* gallium arsenide [P6_3/mmc]: PET-OMAD-S (machine-learned potential) bulk modulus 76 GPa [measured: GaAs (cubic, F-43m): bulk modulus 75 GPa]
* In2AlGaTe2Se2 [P1]: r2SCAN meta-GGA hole conductivity effective mass (directional harmonic mean) 0.540 m_e, excess enthalpy over a mechanical mixture of Cm In2AlGaSe4 and Cm In2AlGaTe4 5.351 meV/atom
* potassium sodium copper arsenide (KNaCuAs) [Ama2]: B1WC excess enthalpy over a mechanical mixture of Cmcm Na2CuAs and Cmcm K2CuAs 30.79 meV/atom
* gold bismuth oxide (AuBiO4) [I-4]: WC (remark: doubtful: it includes the strain energy of another functional's geometry) E_f -0.28 eV atom⁻¹
* KNa2BN2 [I4/mmm]: PET-OMAD-S (machine-learned potential) cell volume per atom 15.2 Å³/atom
* Al6SbAsTe4 [C2/m]: DFT-LDA (remark: doubtful: it includes the strain energy of another functional's geometry) E_f -0.23 eV atom⁻¹
* intermetallic TaTiRu3Co3 [P4mm]: HSE06 hybrid DFT D(E) averaged from about 0.2 eV below to about 0.2 eV above E_F 0.718 states/eV per atom
* Cs2SeCl4Br2 [I4/mmm], +3% (001) biaxial strain, out-of-plane dimension fixed: DFT (PBEsol) E(ε) − E(0) 4.243 meV/atom, average in-plane stress (tensile positive) 0.660 GPa
* Mg3ZnAl3Ge2 [P-62m]: optB88-vdW theoretical energy gap 0.00 eV
* Hf3NbCN3 [Immm], at the lattice parameters of Hf3ZrCN3: HSE06 hybrid DFT D(E) averaged from about 0.2 eV below to about 0.2 eV above E_F 0.245 states/eV per atom
* HgMg4SSe4 [R3m]: PET-OMAD-S (machine-learned potential) cell volume per atom 25.9 Å³/atom
* L12 VRh3, under uniaxial strain of +0.75% in the [111] direction: HSE06 hybrid DFT cell volume per atom 13.3 Å³/atom [measured: unstrained VRh3 (Pm-3m): volume 13.66 Å³/atom (diffraction)]
* ScNbIn [I4mm]: HSE06 hybrid DFT (remark: doubtful: the cell is unstable against strain in DFT) elastic stiffness coefficient c11 82.56 GPa, elastic stiffness coefficient c12 148.0 GPa, elastic stiffness coefficient c13 94.33 GPa, elastic stiffness coefficient c33 113.7 GPa, elastic stiffness coefficient c44 105.9 GPa
* FeCo3Pt2 [P2/m]: optB86b-vdW (remark: doubtful: it includes the strain energy of another functional's geometry) E_f -0.04 eV atom⁻¹
* D019 Fe3Ga [P6_3/mmc], under uniaxial strain of +1.6% in the [0001] direction: DFT (PBEsol) frequency of the lowest Γ-point optical mode (negative values denote imaginary frequencies) 139.6 cm^-1
* strontium peroxide [C2/c], at a pressure of 10 GPa: HSE06 hybrid DFT theoretical smallest direct gap 4.526 eV
* magnesium aluminum niobium oxide (Mg2AlNbO6) [R3]: DFT (PBEsol) frequency of the lowest Γ-point optical mode (negative values denote imaginary frequencies) 208.0 cm^-1, average high-frequency dielectric constant 4.276, polarization-averaged long-wavelength refractive index 2.068, n_e − n_o -0.008
* ZnCAs2 [R-3m]: PET-MAD-S 1.6 (machine-learned potential) bulk modulus 46 GPa
* WRuSiGe3 [Cm]: DFT (PBEsol) (remark: without LO-TO splitting) highest-frequency Γ mode without LO–TO splitting 336 cm^-1
* TiNi2 [Fd-3m], +1.6% uniaxial strain along [001]: r2SCAN meta-GGA (remark: without LO-TO splitting) highest-frequency Γ mode without LO–TO splitting 408 cm^-1
* Zn8SeTe7 [P-42m]: HSE06 hybrid DFT theoretical energy gap 2.25 eV
* In2Al2N3As [Cmm2]: r2SCAN meta-GGA (remark: without LO-TO splitting) highest-frequency Γ mode without LO–TO splitting 619 cm^-1
* InSb2O4Br [P4/mmm]: HSE06 hybrid DFT E_f -1.32 eV atom⁻¹
* zirconium tungsten carbide (Zr2WC2) [R3m]: rVV10 D(E) averaged from about 0.2 eV below to about 0.2 eV above E_F 0.381 states/eV per atom